Computed values

AsTe [Fm3̄m] by HSE06 → calculated band-gap energy 0.00 eV
ordered PbS₀.₅Te₀.₅ [C2/m] by HISS → calculated band-gap energy 1.18 eV
Sb3AsSe6 [P21/m], sheet, 2 layers by rev-vdW-DF2 → calculated band-gap energy 0.32 eV
zircon-type thulium vanadate by PBEsol (remark: doubtful: the gap is so narrow that the bands may be crossed or inverted) → calculated band-gap energy 0.08 eV [measured: band gap = 3.7 eV (optical measurement)]
PbTe₂ [Pa3̄], (001) surface plane, 7.6-Å-thick slab by LDA → calculated band-gap energy 0.75 eV
ordered Hg₀.₅Zn₀.₅S₀.₂₅Te₀.₇₅ [Cm], (010) surface plane, 10.8-Å-thick slab by HSE12 → calculated band-gap energy 1.93 eV
SmCsS₂ [R3̄m] by HSE12s → calculated band-gap energy 0.00 eV
ordered Ga₀.₂Al₀.₈As₀.₈Sb₀.₂ [I4̄m2], (100) surface plane, 8.2-Å-thick slab by HSE06 → calculated band-gap energy 1.42 eV
Cu₇Au₃ [C2/m], (100) surface plane, 6.6-Å-thick slab by HSEsol → calculated band-gap energy 0.00 eV
TeSe [P2₁2₁2₁], (100) surface plane, 9.5-Å-thick slab by HSE06 → calculated band-gap energy 0.65 eV [measured: bulk Se0.5Te0.5 (alloy, P3121): optical gap = 0.75 eV (approximate, nominal composition, optical absorption)]
MgBaN₄ [C2] by PBEsol → calculated band-gap energy 0.00 eV
Ga₃V₂ [P1̄] by LDA → calculated band-gap energy 0.00 eV
Al₂CoMn₂B₂ [Cmmm], (100) surface plane, 7.1-Å-thick slab by HSE12s → calculated band-gap energy 0.00 eV
PtSc₆Te₂ [P6̄2m], (101̄0) surface plane, 20.1-Å-thick slab by HSE12 → calculated band-gap energy 0.00 eV
InNbHfC [P3̄m1] by HSE12s → calculated band-gap energy 0.00 eV
Ti₃Se [I4̄], (110) surface plane, 14.2-Å-thick slab by LDA → calculated band-gap energy 0.00 eV